Na3P (P63/mmc): theory against experiment

### Volume
| source | value | notes |
|---|---|---|
| HSE06+D3 | 21.13 Å³/atom | calculated |
| expt. | 23.32 Å³/atom | 165 K, diffraction |

### Formation energy
| source | value | notes |
|---|---|---|
| HSE06+D3 | -0.472 eV/atom | calculated |
| expt. | -32 kcal/mol, or -0.347 eV/atom | formation enthalpy, Na3As type |

### Density
| source | value | notes |
|---|---|---|
| HSE06+D3 | 1.96 g/cm³ | calculated |
| expt. | 1.74 g/cm³ | hexagonal, calculated density |
| expt. | 1.75 g/cm³ | Na3As type, X-ray density |